Computed values

Boltzmann equation in r2SCAN run on V2OF5 (space group P1) finished: wave-like tunneling fraction of the lattice thermal conductivity at 300 K from the Boltzmann transport equation with r2SCAN = 6.41 %, mean relative spectral width of the phonon modes at 300 K from Boltzmann transport theory at the r²SCAN level = 2.22 %
Boltzmann equation in r2SCAN+rVV10 run on InAsSe (space group Pnma) finished: wave-like tunneling fraction of the lattice thermal conductivity at 300 K from the Boltzmann transport equation with r2SCAN = 1.00 %, lattice thermal conductivity anisotropy ratio κ_max/κ_min at 300 K (BTE, r2SCAN) = 11.78, minimum over directions of the lattice thermal conductivity κ_l at 300 K from r2SCAN Boltzmann transport = 0.93 W/(m K), mean relative spectral width of the phonon modes at 300 K from Boltzmann transport theory at the r²SCAN level = 1.40 %, average lattice thermal conductivity at 300 K from the Boltzmann transport equation with r2SCAN = 5.35 W/(m K)
Boltzmann equation in r2SCAN run on palladium diselenide (PdSe2) (space group C2/c) finished: wave-like tunneling fraction of the lattice thermal conductivity at 300 K from the Boltzmann transport equation with r2SCAN = 0.72 %, lattice thermal conductivity anisotropy ratio κ_max/κ_min at 300 K (BTE, r2SCAN) = 2.33, minimum over directions of the lattice thermal conductivity κ_l at 300 K from r2SCAN Boltzmann transport = 4.92 W/(m K), mean relative spectral width of the phonon modes at 300 K from Boltzmann transport theory at the r²SCAN level = 0.63 %, avg. lattice thermal conductivity (LTC) at 300 K with the r2SCAN meta-GGA = 8.3 W/(m K) [experiment: PdSe2 (Pbca): thermal conductivity 25.35 W/(m K) (nanostructure, 7.2 nm, in the basal plane, 295 K, micro-Raman thermometry)]
Boltzmann equation in r2SCAN run on delafossite NdCuO2 finished: wave-like tunneling fraction of the lattice thermal conductivity at 300 K from the Boltzmann transport equation with r2SCAN = 2.13 %, lattice thermal conductivity anisotropy ratio κ_max/κ_min at 300 K (BTE, r2SCAN) = 1.15, minimum over directions of the lattice thermal conductivity κ_l at 300 K from r2SCAN Boltzmann transport = 6.21 W/(m K), mean relative spectral width of the phonon modes at 300 K from Boltzmann transport theory at the r²SCAN level = 4.51 %, avg. lattice thermal conductivity (LTC) at 300 K with the r2SCAN meta-GGA = 6.84 W/(m K)